DFT results

When 8H-SiC in P63mc (+3% biaxial strain in the (0001) plane) is calculated with PBEsol (remark: without LO-TO splitting), the ω_max(Γ) is 916 1/cm. Experimentally, unstrained SiC (3-layer polytype, F-43m) has a highest zone-centre phonon of 795 cm⁻¹ (Raman).